DFT results

Formula	Space group	Case	Theory	Remark	Result	experiment
RbNiFeF6	Pmmm	-	r2SCAN+U	-	mass density 4.12 g/cm3; energy relative to competing phases 52 meV atom⁻¹	-
monoclinic Cr2MnKTe3	P21/m	-	GGA-PBE	-	maximum local magnetic moment 1.55 μB; saturation magnetization 0.00 T; energy of the lowest non-ferromagnetic order relative to the ferromagnetic state -32.9 meV per magnetic atom	-
orthorhombic tantalum tetraiodide	Cmc21	-	r2SCAN+rVV10	-	volume per atom 36 Å³/atom	-
tetragonal Ga4V2Zr	I4/mmm	-	r²SCAN	-	mass density 7.34 g/cm3; N(EF) 0.28 per eV per atom	-
cubic PdRhMnSb	F-43m	-	r²SCAN	-	magnetization M 1.1 μB per atom	-
L12 ZrPt3	Pm-3m	-	r²SCAN	-	ΔHf -1.1 eV per atom	ZrPt3 (P63/mmc): formation enthalpy = -552 kJ/mol (298 K)
cubic ZrHfBa2O6	Fm-3m	-	DD-r2SCANH with spin-orbit coupling	-	calculated bandgap 5.8 eV	-
tetragonal Ti2RbF7	P4/mmm	-	r2SCAN+U	-	calculated direct gap Eg^dir 1.78 eV	-
rhombohedral AuCdI3	R3	-	GGA-PBE	-	magnetization M 0.0 μB per atom	-
rhombohedral Mg4CN4	R-3m	-	r²SCAN	-	calculated bandgap 3.4 eV	-
orthorhombic Ti3Bi2La2O12	Fmm2	-	r²SCAN	-	shear elastic modulus 67 GPa; Young's modulus 165 GPa	-
Ba2Au3P2I	R-3m	-	GGA-PBE	-	ΔHf -0.9 eV per atom	-
Sc4AsP3	R-3m	-	HSE	-	calculated bandgap 0.0 eV	-
rhombohedral B3AsS6	R3	-	r²SCAN	-	volume per atom 29 Å³/atom	-
hexagonal ordered Hf0.5Ti0.5Ni3	P63/mmc	-	r²SCAN	-	mass density 10.01 g/cm3; energy relative to competing phases 21 meV atom⁻¹; atomisation energy per atom 5.33 eV per atom; N(EF) 0.18 per eV per atom	-
orthorhombic Zn4Cu2IrOs	Amm2	-	r²SCAN	-	shear elastic modulus 57 GPa; Young's modulus 155 GPa	-
cubic sodium hydrosulfide	P213	-	r²SCAN	-	volume per atom 17 Å³/atom	-
tetragonal ordered Cs0.2Rb0.8F	P4/m	-	r2SCAN+rVV10	-	mass density 4.80 g/cm3; energy relative to competing phases 44 meV atom⁻¹; atomisation energy per atom 3.73 eV per atom	-
orthorhombic Gd3SiSe2	Immm	-	r2SCAN+rVV10	-	magnetization M 0.0 μB per atom	-
trigonal Cu2ScLiSb2	P-3m1	-	r²SCAN	-	magnetization M 0.0 μB per atom	-
rhombohedral V2Hf2ScF15	R3c	-	r2SCAN+U	the magnetic order is undecided	maximum local magnetic moment 2.27 μB; saturation magnetization 0.00 T; energy of the lowest non-ferromagnetic order relative to the ferromagnetic state -1 meV per magnetic atom	-
orthorhombic K2RbBO3	Pmmn	-	r²SCAN	-	ΔHf -1.8 eV per atom	-
hexagonal FeBa3N3	P63/m	-	r²SCAN	-	volume per atom 22 Å³/atom	-
tetragonal mercuric oxide	I41md	-	r2SCAN+rVV10	-	volume per atom 14 Å³/atom	HgO (Imm2): volume = 16.13 Å³/atom (diffraction)
rhombohedral Zr2SBr2	R-3m	-	r2SCAN+D3	-	magnetization M 0.0 μB per atom	-
Li5NiO4	C2/m	-	r²SCAN	-	maximum local magnetic moment 1.61 μB; saturation magnetization 0.00 T; energy of the lowest non-ferromagnetic order relative to the ferromagnetic state -1 meV per magnetic atom	-
orthorhombic Pt5BaSi3	Cmcm	non-spin-polarized	r²SCAN	-	calculated bandgap 0.0 eV	-
cubic Tc2HfSc	Fm-3m	-	r²SCAN	-	mass density 10.27 g/cm3; energy relative to competing phases 115 meV atom⁻¹; atomisation energy per atom 6.01 eV per atom; N(EF) 0.93 per eV per atom	-
hexagonal ScHS	P-6m2	-	HSEsol	-	calculated direct gap Eg^dir 1.56 eV; mass density 3.59 g/cm3; energy relative to competing phases -91 meV atom⁻¹	-
HgCdSe2	Pna21	-	r2SCAN+rVV10	-	first-step gravimetric O2 capacity 10.2 %	-
double perovskite TaInCa2O6	-	-	GGA-PBE	-	mass density 6.11 g/cm3; energy relative to competing phases 1 meV atom⁻¹; atomisation energy per atom 5.99 eV per atom	-
orthorhombic AuTe2Cl	Cmcm	-	r2SCAN+rVV10	-	mass density 7.59 g/cm3; atomisation energy per atom 2.88 eV per atom; N(EF) 0.06 per eV per atom	-